DFT results

| Compound | Symmetry | Case | Theory | Remark | Result | experiment |
|---|---|---|---|---|---|---|
| MoTaS<sub>4</sub> | P-6m2 | neutral V<sub>Mo</sub> center, 24-atom supercell, elemental reference states | PET-MAD-S 1.6 (machine-learned potential) | doubtful: it includes the strain energy of another functional's geometry | formation energy 6.48 eV | - |
| TiSiC<sub>2</sub> | P3m1 | N<sub>C</sub> center (site 6 of 6), 1 out of 18 | PBEsol | doubtful: the moment doesn't fit the electron count, so bands are partly filled on this k-mesh | net spin moment of the cell 0.741 μB; largest spin moment on one atom 0.091 μB | - |
| corundum-type indium oxide | - | (0001) facet, film thickness 4.9 Å | PBE0@PBE | - | calculated smallest direct gap 3.396 eV | bulk In2O3 (cubic, Ia-3): band gap 2.8 eV (direct) |
| ZnCdMgTe<sub>3</sub> | P3m1 | neutral Zn<sub>Mg</sub> center (site 2 of 2), cell size N<sub>atoms</sub> = 48 | r²SCAN | - | mean outward shift of the defect site's first shell of neighbours -0.102 Å; largest shift of a host atom 0.104 Å | - |
| magnesium germanium phosphide | Pna2<sub>1</sub> | (010) facet, film thickness 8.2 Å | HSE06 | - | calculated band gap 2.15 eV | bulk MgGeP2 (sphalerite, F-43m): band gap 2.0 eV |
| TaSTe | I-4m2 | neutral V<sub>S</sub> center, 24-atom supercell, elemental reference states | RPBE | doubtful: it includes the strain energy of another functional's geometry | formation energy 3.10 eV | - |
| manganese phosphide | - | (100) film, about 8 Å thick, with arsenic in place of the outermost phosphorus | LDA | - | work function 4.93 eV | - |
| PdBa<sub>2</sub>O<sub>3</sub> | - | (100) film, about 10 Å thick, with calcium in place of the outermost barium | PBE | - | work function 3.34 eV | - |
| CsSbO<sub>2</sub> | C2/c | (001) facet, film thickness 9.4 Å | PBEsol | - | calculated band gap 2.36 eV | - |
| PtRh<sub>3</sub> | Pm-3m | - | PBEsol | - | density 15.09 g/cm³; mean distance to the nearest neighbour 2.696 Å; lattice constant a 3.813 Å; mean distance from Pt to its 12 nearest neighbours 2.696 Å; mean distance from Rh to its 12 nearest neighbours 2.696 Å | - |
| Mg2Zn2SeTe3 | Pm | Sb substituting for Te (site 3 of 3), under +2% of biaxial strain in the (001) plane ({0001} on the underlying hexagonal axes), 1 in 12 | PBEsol+D3 | doubtful | calculated widest gap near the Fermi level 0.475 eV | - |
| Pt3Au2Ag | Amm2 | neutral Au vacancy (site 1 of 2), 36-atom cell, from the pure elements | PBEsol | - | formation energy 0.79 eV | - |
| Cs2SrV4O12 | P4/mmm | neutral Cs vacancy, 38-atom cell, from the pure elements | PBEsol | doubtful: it includes the strain energy of another functional's geometry | formation energy 5.31 eV | - |
| rocksalt barium oxide | - | - | SevenNet-0 (machine-learned potential) | - | formation energy -2.56 eV/atom | formation enthalpy -548 kJ/mol (quoted experimental value) |
| zincblende iron mononitride | - | (110) facet, film thickness 7.4 Å | PBEsol | doubtful | density of states within about 0.2 eV of the Fermi level 0.551 states/eV per atom | - |
| Cd<sub>2</sub>MgO<sub>3</sub> | P3m1 | - | HSE06@PBE | - | calculated band gap 1.58 eV | - |
| Bi<sub>2</sub>Te<sub>2</sub>S | R-3m | sheet, 3L | HSE06@PBE | - | electron affinity 4.45 eV | - |
| galena (PbS) | Fm-3m | - | PBE | - | lattice constant a 6.000 Å; density 7.358 g/cm³; mean distance to the nearest neighbour 3.000 Å; shortest distance between two atoms 3.000 Å | a = 5.936 Å (halite, 298 K), density 7.5 g/cm³ (300 K) |
| Ga<sub>2</sub>InN<sub>3</sub> | Imm2 | (010) facet, film thickness 20.0 Å | HSE06@PBE | - | ionization energy 6.61 eV | - |
| HgMnTe<sub>2</sub> | R3m | - | PBEsol | not the ground state | lattice constant a 4.521 Å; lattice constant c 21.75 Å; density 6.607 g/cm³; mean distance to the nearest neighbour 2.713 Å; shortest distance between two atoms 2.665 Å | - |
| Al2SbP | P-4m2 | neutral Al-on-Sb antisite, 32-atom cell | PBE0 | - | net spin moment of the cell 2 μB; largest spin moment on one atom 0.154 μB | - |
| L12 Ni<sub>3</sub>Ti | - | (111) facet, film thickness 4.1 Å | PBEsol | - | density of states within about 0.2 eV of the Fermi level 1.192 states/eV per atom | - |
| α-silicon nitride | - | Ge<sub>Si</sub> center (site 2 of 2), 1 out of 12 | PBEsol+D3(BJ) | - | calculated widest gap near the Fermi level 4.219 eV; calculated gap between filled and empty levels 4.219 eV | undoped Si3N4 (P31c): optical gap 5.6 eV (powder, diffuse reflectance edge) |
| InGa3Se3S | P3m1 | I substituting for Se (site 1 of 3), 1 in 12 | PBE+D3 | doubtful: it includes the strain energy of another functional's geometry | substitution energy 1.10 eV | - |